{"formula": "ZrTaCu2", "sg": "P4mm", "case": "at 2 GPa", "xc": "EAM (force field)", "mean atomic volume [Å³ per atom]": 15.1}
{"formula": "Fe5B2P", "sg": "I4/mcm", "case": "+4.5% biaxial strain in the (001) plane", "expt.": "unstrained Fe5B2P (tetragonal, I4/mcm): ordered moment 1.73 μB (for Fe, magnetization)", "xc": "LAK", "mean density of states in a window of roughly ±0.4 eV centred on EF [states/eV per atom]": 0.513, "spin polarization ratio near the Fermi energy [%]": -50.47, "highest spin magnetic moment among all atomic sites [μ_B]": 2.622}
{"formula": "ScNi2Cu4", "sg": "Pnma", "xc": "DFT-PBE", "highest spin magnetic moment among all atomic sites [μ_B]": 0.000}
{"formula": "manganese(II) iodide", "sg": "C2/m", "case": "+3.6% uniaxial strain along [010], other dimensions held", "xc": "DFT (LDA)", "magnetic moment [μB/atom]": 0.00}
{"formula": "Pd6SiGe2", "sg": "P3", "case": "+0.8% biaxial strain in the (0001) plane", "xc": "DFT-PBE", "unit-cell edge length a [angstrom]": 6.737, "unit-cell edge length c [angstrom]": 3.483, "density [g/cm^3]": 9.847, "average distance from each atom to its closest neighbor [angstrom]": 2.507, "smallest first-neighbour distance of palladium [angstrom]": 2.454, "d_max from Pd to its first coordination shell [angstrom]": 3.279}
{"formula": "ordered Si1.25Ge1.75N4", "sg": "P1", "xc": "HSE06@PBE", "computed energy gap [eV]": 4.80}
{"formula": "titanium orthosilicate", "sg": "C2", "xc": "DFT-r2SCAN", "remark": "doubtful", "directional harmonic mean hole mass ⟨1/mh*⟩⁻¹ [mₑ]": 1.711}
{"formula": "ordered SnS1.5Se0.5", "sg": "P2_1/m", "case": "-0.75% biaxial strain in the (001) plane", "xc": "PBE0@PBE", "computed energy gap [eV]": 2.17}